Q: What does PBE+U give for F₈MnNa₂Ti (I-4)?
A: The unit-cell edge length a is 5.360 angstrom and the unit-cell edge length c is 10.87 angstrom.

Q: What does GGA-PBEsol give for ordered Mg₀.₅Cd₀.₅Sn₀.₅Ge₀.₅O₃ (R3) (+2% [1-100] uniaxial strain)?
A: The unit-cell edge length a is 5.323 angstrom, the unit-cell edge length c is 13.71 angstrom, the volumetric mass density is 6.368 g/cm3, the avg. NN distance r_NN is 1.973 angstrom, the minimum distance from Cd to its nearest neighbors is 2.169 angstrom and the distance from Cd to its farthest first-shell neighbor is 2.184 angstrom.

Task: estimate the GGA-PBEsol result for In6As5Sb (P3m1).
Answer: unit-cell edge length a 4.357 angstrom, unit-cell edge length c 21.37 angstrom, volumetric mass density 5.600 g/cm3, avg. NN distance r_NN 2.648 angstrom, minimum distance from Sb to its nearest neighbors 2.752 angstrom and distance from Sb to its farthest first-shell neighbor 2.818 angstrom

Q: What does GGA-PBEsol give for O₃SiZn (Cm) (+1% (001) biaxial strain)?
A: The unit-cell edge length a is 12.05 angstrom, the lattice parameter b is 2.840 angstrom, the unit-cell edge length c is 6.166 angstrom, the volumetric mass density is 4.657 g/cm3, the avg. NN distance r_NN is 1.747 angstrom and the minimum distance from Zn to its nearest neighbors is 1.831 angstrom.
Experiment gives unstrained O3SiZn (ilmenite, R-3) a density of 5.253 g/cm³ (X-ray density, powder X-ray diffraction).

Q: What does GGA-PBEsol give for AuCu3Sn4 (P2/m)?
A: The unit-cell edge length a is 5.136 angstrom, the lattice parameter b is 4.195 angstrom, the unit-cell edge length c is 7.201 angstrom, the volumetric mass density is 9.230 g/cm3, the avg. NN distance r_NN is 2.616 angstrom and the conventional-cell β is 90.24 deg.

Task: estimate the GGA-PBEsol result for wurtzite InN (P63mc) (-0.5% biaxial strain in the (11-20) plane).
Answer: unit-cell edge length a 3.530 angstrom, unit-cell edge length c 5.688 angstrom, volumetric mass density 6.938 g/cm3, avg. NN distance r_NN 2.153 angstrom, minimum distance from N to its nearest neighbors 2.153 angstrom and distance from N to its farthest first-shell neighbor 2.161 angstrom
As measured, unstrained InN (P63mc) has a density of 6.81 g/cm³ (298 K). As measured, unstrained InN (wurtzite, P63mc) has a = 3.54, c = 5.71 Å.

Task: estimate the GGA-PBE result for HfWO4 (Pmn21) (at 2 GPa).
Answer: unit-cell edge length a 3.022 angstrom, lattice parameter b 9.790 angstrom, unit-cell edge length c 4.890 angstrom, volumetric mass density 9.786 g/cm3, avg. NN distance r_NN 2.015 angstrom and mean W-site bond distance (CN = 6) 2.054 angstrom

Q: What does GGA-PBEsol give for As₃BIn₂ (P3m1) (+0.5% [0001] uniaxial strain)?
A: The unit-cell edge length a is 3.989 angstrom, the unit-cell edge length c is 10.09 angstrom, the volumetric mass density is 5.558 g/cm3, the avg. NN distance r_NN is 2.358 angstrom, the minimum distance from In to its nearest neighbors is 2.554 angstrom and the distance from In to its farthest first-shell neighbor is 2.628 angstrom.

Task: estimate the GGA-PBE result for Cd2Sc2InGaO8 (C2/m).
Answer: unit-cell edge length a 10.99 angstrom, lattice parameter b 6.427 angstrom, unit-cell edge length c 6.399 angstrom, volumetric mass density 5.577 g/cm3, avg. NN distance r_NN 2.106 angstrom and conventional-cell β 124.2 deg

Task: estimate the GGA-PBEsol result for MgTiNi2Bi2 (R3m) (-2% biaxial strain in the (0001) plane).
Answer: unit-cell edge length a 4.207 angstrom, unit-cell edge length c 21.50 angstrom, volumetric mass density 9.186 g/cm3, avg. NN distance r_NN 2.581 angstrom, minimum distance from Mg to its nearest neighbors 2.624 angstrom and distance from Mg to its farthest first-shell neighbor 3.032 angstrom

Q: What does GGA-PBEsol give for LaRu2BiO6 (R32)?
A: The unit-cell edge length a is 5.737 angstrom, the unit-cell edge length c is 12.64 angstrom, the volumetric mass density is 8.936 g/cm3 and the avg. NN distance r_NN is 2.092 angstrom.

Task: estimate the r²SCAN result for CSi₇ (Pm) (-1.5% [100] uniaxial strain).
Answer: unit-cell edge length a 5.944 angstrom, lattice parameter b 3.629 angstrom, unit-cell edge length c 6.347 angstrom, volumetric mass density 2.530 g/cm3, avg. NN distance r_NN 2.127 angstrom and minimum distance from C to its nearest neighbors 1.927 angstrom

Q: What does GGA-PBE give for C₄Hf₄OZr (R3m)?
A: The unit-cell edge length a is 3.292 angstrom, the unit-cell edge length c is 40.15 angstrom, the volumetric mass density is 11.49 g/cm3, the avg. NN distance r_NN is 2.283 angstrom, the minimum distance from Hf to its nearest neighbors is 2.230 angstrom and the distance from Hf to its farthest first-shell neighbor is 2.386 angstrom.

Q: What does LDA give for LaNiSi (I4₁md)?
A: The unit-cell edge length a is 4.113 angstrom, the unit-cell edge length c is 13.63 angstrom, the volumetric mass density is 6.500 g/cm3, the avg. NN distance r_NN is 2.541 angstrom, the minimum distance from Ni to its nearest neighbors is 2.314 angstrom and the distance from Ni to its farthest first-shell neighbor is 2.329 angstrom.
Experimentally, it has a = 4.18, c = 14.078 Å (powder XRD).

Q: What does rev-vdW-DF2 give for orthorhombic SeSn (Pnma) (+1.5% [010] uniaxial strain)?
A: The unit-cell edge length a is 11.73 angstrom, the lattice parameter b is 4.269 angstrom, the unit-cell edge length c is 4.388 angstrom, the volumetric mass density is 5.974 g/cm3, the avg. NN distance r_NN is 2.769 angstrom and the minimum distance from Se to its nearest neighbors is 2.769 angstrom.
When SeSn (Pnma) is measured, a = 11.497, b = 4.151, c = 4.452 Å (powder XRD, on the paper's own axes). When unstrained SeSn (orthorhombic, Pnma) is measured, the density is 6.179 g/cm³ (300 K).

Task: estimate the GGA-PBEsol result for Ti2SiGe3 (C222) (-1% biaxial strain in the (001) plane).
Answer: unit-cell edge length a 4.882 angstrom, lattice parameter b 8.362 angstrom, unit-cell edge length c 8.704 angstrom, volumetric mass density 6.387 g/cm3, avg. NN distance r_NN 2.573 angstrom and minimum distance from Ge to its nearest neighbors 2.555 angstrom

Q: What does GGA-PBEsol give for In3Ga2AlSb6 (Cm) (+1.5% biaxial strain in the (001) plane)?
A: The unit-cell edge length a is 23.59 angstrom, the lattice parameter b is 4.545 angstrom, the unit-cell edge length c is 7.699 angstrom, the volumetric mass density is 5.309 g/cm3, the avg. NN distance r_NN is 2.722 angstrom and the minimum distance from Al to its nearest neighbors is 2.679 angstrom.

Q: What does GGA-PBEsol give for CoCu₂MnO₄ (I-4m2) (+0.5% (001) biaxial strain)?
A: The unit-cell edge length a is 4.078 angstrom, the unit-cell edge length c is 9.032 angstrom, the volumetric mass density is 6.741 g/cm3, the avg. NN distance r_NN is 1.977 angstrom, the minimum distance from Co to its nearest neighbors is 1.932 angstrom and the distance from Co to its farthest first-shell neighbor is 2.060 angstrom.

Q: What does GGA-PBEsol give for MoNbO₈Ti₂ (C2/m) (-1% (010) biaxial strain)?
A: The unit-cell edge length a is 9.348 angstrom, the lattice parameter b is 5.912 angstrom, the unit-cell edge length c is 4.676 angstrom, the volumetric mass density is 5.304 g/cm3, the avg. NN distance r_NN is 1.964 angstrom and the minimum distance from O to its nearest neighbors is 1.955 angstrom.

Task: estimate the GGA-PBE result for ordered Zr₀.₅Ti₀.₅N (P-6m2).
Answer: unit-cell edge length a 3.076 angstrom, unit-cell edge length c 5.313 angstrom, volumetric mass density 6.376 g/cm3 and avg. NN distance r_NN 2.198 angstrom

Q: What does GGA-PBE give for SrAl6ZrO12 (C2)?
A: The unit-cell edge length a is 10.56 angstrom, the lattice parameter b is 8.805 angstrom, the unit-cell edge length c is 5.997 angstrom, the volumetric mass density is 3.524 g/cm3, the avg. NN distance r_NN is 1.815 angstrom and the conventional-cell β is 115.9 deg.

Q: What does LDA give for TaNbO5 (Pmn21)?
A: The unit-cell edge length a is 3.811 angstrom, the lattice parameter b is 3.868 angstrom, the unit-cell edge length c is 12.90 angstrom, the volumetric mass density is 6.179 g/cm3, the avg. NN distance r_NN is 1.886 angstrom and the minimum distance from Nb to its nearest neighbors is 1.813 angstrom.

Task: estimate the GGA-PBE result for Mg5Zn3O8 (R3m) (-0.5% biaxial strain in the (0001) plane).
Answer: unit-cell edge length a 2.997 angstrom, unit-cell edge length c 60.44 angstrom, volumetric mass density 4.722 g/cm3, avg. NN distance r_NN 2.132 angstrom, minimum distance from O to its nearest neighbors 2.101 angstrom and distance from O to its farthest first-shell neighbor 2.195 angstrom

Q: What does GGA-PBE give for Ga₂Ni₃Sb₂ (C2/m)?
A: The unit-cell edge length a is 12.28 angstrom, the lattice parameter b is 3.826 angstrom, the unit-cell edge length c is 5.698 angstrom, the volumetric mass density is 7.676 g/cm3, the avg. NN distance r_NN is 2.442 angstrom and the conventional-cell β is 115.3 deg.